Computed values

| crystal | symmetry | theory | result | measured |
|---|---|---|---|---|
| RhSeCl | P63mc | HSE06 | computed E_g 2.4 eV | band gap = 1.4 eV (powder, 295 K, transmission EELS onset) |
| hexagonal Zr₅Sb₃I | P6₃/mcm, no. 193 | r2SCAN+rVV10 | mean atomic volume 23 Å^3/atom | - |